Ca2CuO2Br2 (I4/mmm): theory against experiment

Volume: experiment: 18.52 Å³/atom (diffraction) | calculated: r²SCAN+U+rVV10 18.17 Å³/atom; DFT-r2SCAN 18.99 Å³/atom; r²SCAN+rVV10 18.16 Å³/atom; DFT-PBE 20.97 Å³/atom; r²SCAN+D3(BJ) 18.1 Å³/atom; PBE+D3(BJ) 17.91 Å³/atom
Lattice constant a: experiment: 3.875 Å (diffraction) | calculated: PBE+D3(BJ) 3.861 Å